First-principles data

Calculations on rhombohedral ordered In0.5Ga0.5AlO3 (R3, rhombohedral) with MACE-MPA-0+D3(BJ) (machine-learned potential) yield an elastic constant C44 of 93.66 GPa, a Poisson's ratio (Hill average) of 0.290, a longitudinal speed of sound in a polycrystal of 7.786 km/s, a transverse speed of sound in a polycrystal of 4.233 km/s and an elastic Debye temperature of 655.5 K.
As measured, unstrained TiO2 (P42/mnm) has a volume of 10.39 Å³/atom (300 K, diffraction). With GFN1-xTB (tight binding), we obtain for cubic TiO2 (Fd-3m, cubic) (+3% biaxial strain in the (001) plane) a volume of 21.5 Å³ per atom.
Calculations on trigonal ordered Ga0.5Al0.5P (P3m1, trigonal) with DFT (PBE) yield a hole mass (harmonic mean over directions) of 0.324 m_e.
Calculations on B2 CoAl (+2.25% uniaxial strain along [001], other dimensions held) with MEAM (force field) (remark: without LO-TO splitting) yield a top optical phonon of 298 cm⁻¹.